With PET-OMat-S (machine-learned potential), we obtain for LiAuCuAl intermetallic (space group F-43m) a wavenumber of the lowest-lying optical phonon at the Brillouin zone centre (negative if imaginary) of 135.1 cm^-1.
Calculations on Mn5FeSn2 intermetallic (space group Amm2) (at a pressure of 15 GPa) with DFT-PBEsol (remark: doubtful) yield a density of states N(E) averaged over approximately E_F ± 0.2 eV of 0.751 states/eV per atom and a DOS spin polarization near E_F of 31.70 %.
Calculations on TiO2 (titanium dioxide) (space group Fd-3m) (ε_[001] = -2.4%, uniaxial) with Buckingham (force field) yield an E_strain of 0.668 meV/atom and a σ (uniaxial, tension positive) of -0.336 GPa.
With DFT (r2SCAN), we obtain for TaNbP2 (tantalum niobium phosphide) (space group P4/mmm) a ΔH_f of -0.59 eV per atom.
Calculations on Hf2Ti2CrN5 (hafnium titanium chromium nitride) (space group Imm2) with DFT-PBEsol yield a volume of 10.1 Å³ per atom.
Calculations on C6PbSi5 (space group P3m1) ((10-10) in-plane biaxial strain of +1.6%) with DFT-PBEsol yield a calculated electronic band gap of 0.00 eV.
Calculations on Hg2Mg2STe3 (space group Pmm2) with DFT (r2SCAN) yield an electron effective mass of 0.11 mₑ.
With AM05, we obtain for Cs5RbBr6 (cesium rubidium bromide) (space group P2/m) (cell parameters taken from Cs5RbI6) (remark: doubtful) a m_h* (harmonic average over directions) of 1.971 mₑ.
Calculations on InNa3Se2 (indium sodium selenide) (space group Pmmm) with HSEsol yield a calculated electronic band gap of 0.00 eV.
Calculations on TaV2MoSe6 (tantalum vanadium molybdenum selenide) (space group R3) (+2.25% (0001) biaxial strain, out-of-plane dimension fixed) with revTPSS (remark: doubtful) yield a magnetization M of 0.30 μB/atom.
With DFT-PBEsol, we obtain for Mg3PbS2Se2 (space group Cmmm) a theoretical density of 4.929 g/cm^3, a nearest-neighbor distance averaged over all atoms of 2.681 angstrom, an a-axis lattice constant of 7.877 angstrom, a lattice parameter b of 10.93 angstrom, a unit cell dimension c of 3.930 angstrom and an average Pb-site bond length (4 nearest neighbors) of 2.891 angstrom.
With rev-vdW-DF2, we obtain for WMo2ReSe8 (space group Pmm2) a volume of 20.4 Å³ per atom.
With rVV10, we obtain for A15 GeV3 (space group Pm-3n) a volume of 13.8 Å³ per atom. Experimentally, it has a volume of 13.48 Å³/atom (diffraction).
Calculations on AlBGa2N4 (space group P3m1) (at a pressure of 2 GPa) with DFT-PBEsol yield a calculated electronic band gap of 3.06 eV.
Calculations on PtPdFe2 intermetallic (space group P4mm) with PET-OMat-S (machine-learned potential) yield an incompressibility of 167 GPa.
With DFT-PBE, we obtain for GeSi3 (space group C2/m) (-0.75% uniaxial strain along [100]) a calculated electronic band gap of 0.52 eV.